DFT results

| Crystal | Symmetry | Case | Method | Average volume per atom [Å3/atom] | experimental value |
|---|---|---|---|---|---|
| L10 NiFe | - | initial space group Cmmm | LDA | 10.3 | volume 11.49 Å³/atom (diffraction) |
| Si₂CN₄ | Aea2 | under biaxial strain of +2% in the (001) plane | PET-OMAD-S (machine-learned potential) | 13.8 | - |
| sodium iron trifluoride | Cmcm | - | PET-OMat-S (machine-learned potential) | 12.4 | volume 11.95 Å³/atom (300 K, diffraction) |
| ZrTi₂N₃ | C2/m | under biaxial strain of -2.4% in the (010) plane | r2SCAN | 10.1 | - |